First-principles data

Calculations on HgZnSSe [P3m1] ((101̄0)-plane biaxial strain: -4.5%) with GGA-PBEsol (remark: doubtful: the gap is so narrow that the bands may be inverted) yield a hole effective mass mh* harmonically averaged over directions of 0.094 m₀.
With r²SCAN, we obtain for L10 PtCo an average volume per atom of 13.3 Å^3/atom. When it is measured, the volume is 13.34 Å³/atom (diffraction).
Calculations on Al₈Cu [I4/mmm] with GGA-PBEsol yield an average volume per atom of 15.5 Å^3/atom.
Calculations on SnAlNb₆C₂ [Fm3̄m] with HSE yield a density of states N(E) averaged over approximately EF ± 0.2 eV of 1.209 states/eV per atom.
With mBEEF, we obtain for Sn₃Pd [Cmce] ((100)-plane biaxial strain: +3%) a density of states N(E) averaged over approximately EF ± 0.4 eV of 0.378 states/eV per atom.
Calculations on krypton [P6₃/mmc] (+1% uniaxial deformation along [11̄00]) with r²SCAN (remark: doubtful) yield a hole effective mass mh* harmonically averaged over directions of 3.208 m₀.
Calculations on C₈H₇ClO₂Ru [P1̄] with r²SCAN (remark: doubtful) yield a hole effective mass mh* harmonically averaged over directions of 7.775 m₀.
With HSE, we obtain for CrTi₃CN [Amm2] (FM configuration) a net magnetic moment μ of 0.16 μ_B/atom.
With r²SCAN, we obtain for Hf3NbCN3 [Amm2] an average volume per atom of 11.6 Å^3/atom.
With PET-MAD-S 1.6 (machine-learned potential), we obtain for ZrV₄C₄ [I4/m] (remark: without LO-TO splitting) a top zone-centre optical mode of 661 cm⁻¹.
With HSE, we obtain for SrCaRu2O6 [P4/mmm] a net magnetic moment μ of 0.44 μ_B/atom.
Calculations on SnCaN₂ [P4/nmm] with r2SCANh yield a lowest photon energy hν with α ≥ 10 μm⁻¹ of 3.260 eV, a reflectivity at 589 nm of 18.99 %, a RI at 589 nm of 2.545, an optical extinction coefficient at a wavelength of 589 nm of 0.002, a RI at 193 nm of 2.326 and an optical extinction coefficient at a wavelength of 193 nm of 1.221.